{"compound": "GeS4Sb2", "space_group": "I-4m2", "method": "DFT-PBE", "formation energy from the elements [eV atom⁻¹]": -0.15}
{"compound": "Hf2Zr3Ti3Si8", "space_group": "Pmm2", "system": "at 12 GPa", "method": "DFT-PBEsol", "volume [Å3/atom]": 14.9}
{"compound": "InGaS2", "system": "sheet, -0.5% biaxial strain in its plane", "method": "DFT-r2SCAN", "remark": "doubtful", "ionization potential (IP) [eV]": 6.83}
{"compound": "CoNiO2", "space_group": "R-3m", "system": "+1.5% uniaxial strain along [0001]", "method": "DFT (LDA)", "net magnetization [Bohr magnetons per atom]": 0.25}
{"compound": "L12 MnNi3", "space_group": "Pm-3m", "system": "-0.5% biaxial strain in the (111) plane", "method": "DFT-PBEsol", "DOS(E_F) [states/eV per atom]": 1.095, "average electron speed at the Fermi level [10⁵ m/s]": 2.284, "spin polarization P close to the Fermi level [%]": 5.50, "largest atomic spin magnetic moment [μB]": 3.040, "E_strain [meV per atom]": 0.859, "mean in-plane stress σ_∥ (positive = tensile) [GPa]": -2.337, "lab value": "unstrained MnNi3 (Pm-3m): ordered moment = 3.15 μB (for Mn, atomically ordered alloy, approximate value)"}
{"compound": "ZrTiO4", "space_group": "C2/m", "system": "-0.75% biaxial strain in the (010) plane", "method": "HSE03", "calculated band gap E_g [eV]": 4.79, "lab value": "unstrained ZrTiO4 (alloy, Pbcn): band gap = 3.65 eV (diffuse reflectance at room temperature)"}
{"compound": "C2TaW", "space_group": "P4/mmm", "method": "DFT-PBE", "DOS near E_F (about ±0.2 eV) [states/eV per atom]": 0.394, "average electron speed at the Fermi level [10⁵ m/s]": 8.497}
{"compound": "CuO2Zn", "space_group": "P3m1", "method": "DFT-PBE", "minimum optical phonon frequency ω_min at the Γ point (imaginary modes negative) [cm⁻¹]": 79.24}
{"compound": "ordered Sn0.4Ge0.6Se0.4Te0.6", "space_group": "Cm", "system": "+3% biaxial strain in the (001) plane", "method": "DFT-PBEsol", "calculated band gap E_g [eV]": 0.00}
{"compound": "Al3As2P", "space_group": "Cc", "method": "mBJ", "harmonic mean of the directional hole effective masses [mₑ]": 0.351}
{"compound": "PtAu4", "space_group": "Im-3m", "method": "DFT-PBEsol", "formation energy from the elements [eV atom⁻¹]": 0.47}
{"compound": "rock salt CNb", "space_group": "Fm-3m", "system": "+2.4% biaxial strain in the (001) plane", "method": "PET-MAD-S 1.6 (machine-learned potential)", "volume [Å3/atom]": 11.8, "lab value": "unstrained CNb (Fm-3m): volume = 11.16 Å³/atom (diffraction)"}
{"compound": "Li2PdSe2", "space_group": "Immm", "method": "DFT (LDA)", "remark": "doubtful: the gap is so narrow that the bands may be inverted", "m_e* [mₑ]": 0.27}
{"compound": "CdMg4O6Zn", "space_group": "P2/m", "system": "at 4 GPa", "method": "DFT-PBEsol", "distance from Zn to its farthest first-shell neighbor [Å]": 2.206, "volume change [%]": -2.350}
{"compound": "AlN", "system": "+0.8% uniaxial strain along [0001]", "method": "DFT-HSE06", "calculated lowest direct band-gap energy E_dir [eV]": 5.358, "lab value": "unstrained AlN (2H, P63mc): band gap = 6.2 eV (300 K)"}
{"compound": "AuNiPtZn", "space_group": "F-43m", "method": "PET-OMat-S (machine-learned potential)", "minimum optical phonon frequency ω_min at the Γ point (imaginary modes negative) [cm⁻¹]": 94.80}
{"compound": "HfMoO5", "space_group": "Pm", "method": "DFT-PBE", "minimum optical phonon frequency ω_min at the Γ point (imaginary modes negative) [cm⁻¹]": -277.0}
{"compound": "Cu2InAlO4", "space_group": "P2/m", "method": "DFT-PBE", "calculated band gap E_g [eV]": 0.94}
{"compound": "Au2In6Sn", "space_group": "P-3m1", "system": "+1.2% biaxial strain in the (0001) plane", "method": "DFT-r2SCAN", "volume [Å3/atom]": 26.3}
{"compound": "CdCuLaPt", "space_group": "F-43m", "method": "DFT-PBEsol", "DOS near E_F (about ±0.2 eV) [states/eV per atom]": 0.482, "average electron speed at the Fermi level [10⁵ m/s]": 5.975}
{"compound": "Al4N6ScY", "space_group": "Cm", "method": "DFT-r2SCAN", "m_e* [mₑ]": 0.44}
{"compound": "ordered Zn0.5Hg0.5Br2", "system": "nanosheet", "method": "DFT (LDA)", "m_e* [mₑ]": 0.41}
{"compound": "CuIn", "space_group": "Pm-3m", "method": "MACE-MPA-0 (machine-learned potential)", "total energy with respect to the P3m1 structure [meV per atom]": -65.23}
{"compound": "Al4As3Ga2Sb3", "space_group": "Cm", "system": "-0.75% biaxial strain in the (100) plane", "method": "DFT-PBEsol", "lattice parameter a [Å]": 18.25, "lattice constant b [Å]": 4.155, "unit-cell parameter c [Å]": 8.323, "mass per unit volume [g/cc]": 4.524, "⟨d_NN⟩ [Å]": 2.501, "shortest Sb–X distance (X in the first shell) [Å]": 2.599}